Computed values

| Compound | Space group | System | Method | Volume [Å³ per atom] | experimental value |
|---|---|---|---|---|---|
| orthorhombic Fe3Ga | Immm, No. 71 | -1% uniaxial strain along [010] | DFT (PBEsol) | 12 | unstrained Fe3Ga (Pm-3m): volume = 12.45 Å³/atom (diffraction) |
| CH5NO2 | Pc | at 4 GPa | r2SCAN+D3(BJ) | 7 | - |